rhombohedral indium monoselenide, free-standing 2D crystal, 1 layer by HSE06+D3 -> electron affinity χ 4.1 eV [measured: InSe (layered, R3m): electron affinity = 4.45 eV (few layers)]
Fr₄TlBr₅(110) surface (I4, no. 79), 16.0 Å film by GGA-PBEsol -> electron affinity χ 1.2 eV